Task: estimate the DFT-PBEsol result for HfTi3N4 in R-3m (+2% uniaxial strain along [0001]).
Answer: volume 10 Å³ per atom

Task: estimate the PBE+U result for EuGe2Pt in #71.
Answer: energy of formation -0.7 eV per atom

Q: What does HSE06@PBE give for SrCaSn2O6 in P4/mmm?
A: The theoretical band gap is 2.9 eV.

Task: estimate the DFT (LDA) result for AgAlCo in #216 (remark: not the ground state).
Answer: density of states within about 0.2 eV of the Fermi level 1.928 states/eV per atom, mean Fermi velocity 1.682 10⁵ m/s, spin polarisation near the Fermi level -75.07 % and largest spin moment on one atom 1.438 μB

Task: estimate the SevenNet-l3i5 (machine-learned potential) result for CNVW in #156.
Answer: shear modulus (Hill average) 162.5 GPa, Young's modulus (Hill average) 414.7 GPa, elastic constant C11 553.2 GPa, elastic constant C12 251.6 GPa, elastic constant C13 117.3 GPa and elastic constant C33 696.4 GPa

Q: What does DFT-PBE give for AuLiTe in #70?
A: The mean electron mass is 0.38 electron masses.

Q: What does HSEsol give for copper(II) fluoride (CuF2) in #61 (-0.5% uniaxial strain along [100])?
A: The theoretical band gap is 4.8 eV.

Q: What does DFT-HSE06 give for ordered In0.75Ga0.25As in #215?
A: The theoretical band gap is 0.3 eV.
When In0.75Ga0.25As (alloy, F-43m) is measured, the band gap is 0.57 eV (12 K, band-to-band photoluminescence peak).

Task: estimate the PBEsol+D3(BJ) result for Al2As2InP in #44.
Answer: theoretical band gap 1.2 eV

Q: What does DFT-PBEsol give for AlN3Sc2 in #164 (-0.8% uniaxial strain along [0001])?
A: The mean transverse strain is 0.141 %.

Task: estimate the SevenNet-l3i5+D3(BJ) (machine-learned potential) result for ordered MoS0.25Se1.5Te0.25 in #6.
Answer: energy of formation -0.7 eV per atom

Task: estimate the DFT-PBE result for GaInNSb in #25.
Answer: energy of formation 0.1 eV per atom